hexagonal CaHgPb (P6<sub>3</sub>/mmc) by r²SCAN => E<sub>form</sub> -0.43 eV/atom
tetragonal IrAu<sub>4</sub>Zn<sub>5</sub> (P4mm) by r²SCAN => cell volume per atom 15.2 Å3/atom
monoclinic Na<sub>2</sub>CrBr<sub>4</sub> (C2/m) by r2SCAN+rVV10 => computed band gap 1.17 eV
Cs2KZn3As3 (#187) by HSE06 => computed band gap 1.13 eV
trigonal CsNa<sub>5</sub>S<sub>3</sub> (P-3m1) by a learned potential, harmonic, on a structure that the potential relaxed and DFT didn't => lowest Γ-point optical phonon frequency from a machine-learned potential (negative if imaginary) 28 cm-1, ML-potential frequency of the top Gamma-point phonon excluding the LO shift 299 cm-1, lowest cell-doubling zone-boundary phonon frequency (MLIP, imaginary modes shown as negative) 16 cm-1, wavenumber of the largest imaginary mode from a machine-learned force field (written as negative, 0 if absent) 0 cm-1, MLIP maximum phonon frequency 302 cm-1, MLIP-predicted mean phonon wavenumber 160 cm-1
tetragonal Ta<sub>2</sub>Os<sub>4</sub>IrPt (I4/mmm) by GGA-PBE => crystallographic density D<sub>x</sub> 20.63 g/cm3, cohesive energy E<sub>c</sub> 8.19 eV/atom, total DOS at the Fermi energy 0.81 per eV per atom
Sn2SiO6 (P42/mnm) by GGA-PBE => net magnetization 0.00 Bohr magnetons per atom
monoclinic Sc<sub>2</sub>NiSi<sub>2</sub> (C2/m) by r²SCAN => modulus of rigidity 77 GPa, modulus of elasticity 191 GPa
monoclinic LuCmO<sub>3</sub> (Cm) by r²SCAN => highest magnetic moment on any atom 6.32 Bohr magnetons, energy by which FM order is favored over the best competing order -19 meV per magnetic atom
KSmPdO3 (C2/m) by GGA-PBE => cell volume per atom 15.8 Å3/atom [observed: volume 15.23 Å³/atom (294 K, diffraction)]
zircon-type DyCrO<sub>4</sub> by r2SCAN+U => crystallographic density D<sub>x</sub> 5.88 g/cm3, signed distance to the hull of all other phases (positive above) -14 meV per atom
Sr3Os2O9 (R-3m) by GGA-PBE => net magnetization 0.00 Bohr magnetons per atom